α-quartz-type gallium(III) arsenate by vdW-DF3-opt2 -> elastic stiffness coefficient c33 97.1 GPa, elastic stiffness coefficient c44 25.6 GPa, elastic stiffness coefficient c66 15.3 GPa [measured: C33 103.5 GPa (single crystal, Brillouin spectroscopy), C44 30.7 GPa (single crystal, Brillouin spectroscopy), C66 19.12 GPa (single crystal, Brillouin spectroscopy)]
potassium lead chloride (KPb₂Cl₅) (P2₁/c) by optB86b-vdW (remark: it relaxed far from the starting structure) -> elastic stiffness coefficient c33 38.9 GPa, elastic stiffness coefficient c44 13.0 GPa, elastic stiffness coefficient c66 16.8 GPa
iron(III) oxychloride (FeOCl) (Pmmn) by optB86b-vdW -> elastic stiffness coefficient c33 33.3 GPa, elastic stiffness coefficient c44 12.9 GPa, elastic stiffness coefficient c66 46.7 GPa
Ni2Si (Pnma) by OFR2 -> elastic stiffness coefficient c33 360 GPa, elastic stiffness coefficient c44 59.2 GPa, elastic stiffness coefficient c66 72.8 GPa
euclase (BeAlSiO₄(OH)) by r²SCAN+D3 -> elastic stiffness coefficient c33 331 GPa, elastic stiffness coefficient c44 110 GPa, elastic stiffness coefficient c66 83.2 GPa
rock-salt CsF (Fm-3m) by DFT-r2SCAN -> elastic stiffness coefficient c33 51.1 GPa, elastic stiffness coefficient c44 7.2 GPa, elastic stiffness coefficient c66 7.2 GPa [measured: C44 7.75 GPa (300 K)]
hexagonal chromium(I) hydride by DFT-HSE06 -> elastic stiffness coefficient c33 167 GPa, elastic stiffness coefficient c44 65.7 GPa, elastic stiffness coefficient c66 79.4 GPa
B2 titanium nickelide (Pm3̄m) by DFT-PBEsol -> elastic stiffness coefficient c33 194 GPa, elastic stiffness coefficient c44 52.4 GPa, elastic stiffness coefficient c66 52.4 GPa [measured: C44 40 GPa (B2)]
delta′-LiAl₃ (Pm3̄m) by SCAN -> elastic stiffness coefficient c33 149 GPa, elastic stiffness coefficient c44 42.6 GPa, elastic stiffness coefficient c66 42.6 GPa
hexagonal close-packed titanium by BEEF-vdW -> elastic stiffness coefficient c33 192 GPa, elastic stiffness coefficient c44 43.8 GPa, elastic stiffness coefficient c66 48.4 GPa [measured: C33 180.7 GPa (single crystal, 300 K), C44 46.7 GPa (single crystal, 300 K), C66 35 GPa (hcp)]
Ni2SiO4 (Fd-3m) by vdW-DF-cx -> elastic stiffness coefficient c33 351 GPa, elastic stiffness coefficient c44 84.4 GPa, elastic stiffness coefficient c66 84.4 GPa [measured: C44 106 GPa (single crystal, 293 K, Brillouin spectroscopy)]
ZrSi2 (Cmcm) by DFT (LDA) -> elastic stiffness coefficient c33 306 GPa, elastic stiffness coefficient c44 119 GPa, elastic stiffness coefficient c66 121 GPa